Computed values

- KNaCdSe2 (I-4m2), on the lattice of KNaCdTe2: DD-r2SCANH+SOC theoretical direct gap Eg,dir 2.530 eV
- rhombohedral potassium niobate, uniaxial [11-20] strain of +4.5%: BLYP mean atomic volume 14.3 Å^3/atom [measured: unstrained KNbO3 (P4mm): volume 12.98 Å³/atom (diffraction)]
- AlB3P2Sb2 (Cmm2, orthorhombic), at 3 GPa: DFT-LDA wavenumber of the lowest-lying optical phonon at the Brillouin zone centre (negative if imaginary) 103.6 1/cm
- RbCsSc2Te4 (P-6m2): PET-MAD-S 1.6 (machine-learned potential) formation energy per atom -1.51 eV per atom
- Sn5SSe2Te2 (R3m, rhombohedral): r2SCAN meta-GGA incompressibility 31 GPa
- LuInB2O6 (R-3): OFR2 theoretical direct gap Eg,dir 4.256 eV
- In5GaAs2P2Sb2 (C2): HSE06 hybrid DFT mean atomic volume 28.5 Å^3/atom
- Cd3GeI8 (R-3m, rhombohedral), (0001) biaxial strain, ε = +1%: DFT-LDA mean atomic volume 34.1 Å^3/atom
- Sn2SeS3 (R-3m), -2.4% biaxial strain in the (0001) plane: HSE06 hybrid DFT theoretical energy band gap 1.55 eV
- RbCuTe (P-6m2): evGW0@r2SCAN theoretical direct gap Eg,dir 1.464 eV
- sodium cesium iodide Na4CsI5 (Immm, orthorhombic): r2SCAN+D4 orientationally averaged effective hole mass (harmonic average) 1.167 m_0
- PdGeSe4 (P2/m): r2SCAN+rVV10 density of states within about 0.2 eV of the Fermi energy 0.127 states/eV per atom
- Cs2H2FCl3 (Fmm2, orthorhombic), uniaxial [100] strain of -1.2%: DFT (PBEsol) (remark: without LO-TO splitting) top zone-centre optical mode 2602 1/cm
- BeCu2Cl4 (I-42m), at 16 GPa: PBEsol+D3(BJ) mean atomic volume 14.7 Å^3/atom
- CaF2-type nickel disilicide: HSE06 hybrid DFT wavenumber of the lowest-lying optical phonon at the Brillouin zone centre (negative if imaginary) 313.9 1/cm
- Hg2SeTe (R3m, rhombohedral), (11-20) biaxial strain, ε = +3%: Stillinger-Weber (force field) wavenumber of the lowest-lying optical phonon at the Brillouin zone centre (negative if imaginary) 27.46 1/cm